DFT results

CaPtZnAl2 (space group I4mm), Mg substituting for Zn, 1 in 9
functional: PET-OMAD-S (machine-learned potential)
substitution energy: 0.72 eV

Sn2O3 (space group C2/m), sheet, 2 layers
functional: r2SCAN+D3(BJ)-ATM
E<sub>vac</sub> − E<sub>CBM</sub>: 3.43 eV

Mg<sub>2</sub>Zn<sub>3</sub>Se<sub>2</sub>Te<sub>3</sub> (space group R3m, no. 160), (11-20) face, film thickness 4.3 Å
functional: DFT-HSE06
calculated direct band gap: 3.025 eV

LiMnF4 (space group P21/c), (010) surface, 4.6 Å film
functional: DFT-r2SCAN
specific surface energy: 0.43 J/m²

PtNi<sub>2</sub>Al<sub>3</sub> (space group P4/mmm, no. 123)
functional: DFT-r2SCAN
a: 2.903 Å
unit-cell parameter c: 8.992 Å

Ba2BiTaO6 (space group R-3), Na substituting for Ba, 1 in 6
functional: DFT-r2SCAN
calculated widest DOS gap near the Fermi level E<sub>F</sub>: 2.628 eV
calculated highest occupied to lowest unoccupied eigenvalue gap: 0.094 eV
experimental value: Ba2BiTaO6 (R-3): band gap 3.2 eV (film, 40 nm, optical absorption)

AgCu3In (space group P-1), neutral Cu vacancy (site 3 of 4), 30-atom cell
functional: DFT-PBEsol
D(E) averaged from about 0.4 eV below to about 0.4 eV above E<sub>F</sub>: 0.308 states/eV per atom

LiAlSi<sub>2</sub>O<sub>6</sub> (space group C2/c, no. 15)
functional: SevenNet-l3i5 (machine-learned potential)
formation energy per atom: -2.78 eV per atom
experimental value: formation enthalpy -3.166 eV/atom (α spodumene, 298 K)